Calculated properties

Compound, Space group, Case, Theory, V/N [Å³ per atom], expt.
CoNiAg4, P4/mmm, -, r2SCAN+rVV10, 14.9, -
GaAl2B2N5, R3m, -0.75% biaxial strain in the (0001) plane, PET-OMat-S (machine-learned potential), 8.9, -
tetragonal Sc4ZrC4, I4/m, -, r2SCAN meta-GGA, 14.5, -
trigonal Zr3SSeTe4, P3m1, "(0001) biaxial strain, ε = -2%", rVV10, 28.3, -
monoclinic In3AlP3As, Cm, -, DFT (PBEsol), 24.7, -
monoclinic Ag2HgSiSTe3, Cm, -, r2SCAN+SOC, 29.4, -
tetragonal RbSrAs, P4/nmm, -, HSE06 hybrid DFT, 39.8, -
YCuMo2O8, P-1, -, r2SCAN meta-GGA, 12.7, YCuMo2O8 (Pbca): volume 14.91 Å³/atom (diffraction)
tetragonal Pt2CdGa, P4/mmm, -, TM, 15.6, -
rhombohedral AuRhO2, R-3m, -, DFT-LDA, 12.3, -
TiPdZn2, Pmmn, -, MACE-MPA-0 (machine-learned potential), 14.9, -
orthorhombic B3As2Sb, Imm2, uniaxially strained by +1.5% along [010], DFT (PBEsol), 15.1, -
tetragonal Bi2AsN, P4/mmm, -, DFT (PBEsol), 21.7, -
cubic LiMgAs, F-43m, -, PET-OMAD-S (machine-learned potential), 19.4, -
hcp Ru, P63/mmc, -1.5% uniaxial strain along [11-20], HSE06 hybrid DFT, 13.1, unstrained Ru (P63/mmc): volume 13.55 Å³/atom (diffraction)
La4Ti3O12, R-3, -, PET-OMat-S (machine-learned potential), 12.6, volume 12.33 Å³/atom (diffraction)